DFT results

1. BaAg2Ga3 [P6/mmm, no. 191]: r2SCAN+D3(BJ)-ATM average volume per atom 21.1 Å3/atom
2. LaMnFeGe2 [I-4m2, no. 119]: r2SCAN meta-GGA average volume per atom 19.1 Å3/atom
3. Mg2ZnN2 [I4/mmm, no. 139]: DFT (PBEsol) average volume per atom 11.8 Å3/atom
4. CuSn2GaO4 [C2/m], +1% uniaxial strain along [001]: r2SCAN meta-GGA average volume per atom 14.1 Å3/atom
5. ScSnTe [P4/nmm]: HSE06 hybrid DFT average volume per atom 25.1 Å3/atom
6. W4SeTe7 [Cm, no. 8]: r2SCAN+rVV10 average volume per atom 25.1 Å3/atom
7. TiZrC [P3m1, no. 156]: DFT-LDA average volume per atom 14.5 Å3/atom
8. rock-salt strontium oxide [Fm-3m, no. 225], (110) biaxial strain, ε = +1.2%: PET-OMAD-S (machine-learned potential) average volume per atom 17.1 Å3/atom [measured: unstrained SrO (Fm-3m): volume = 17.19 Å³/atom (298 K, diffraction)]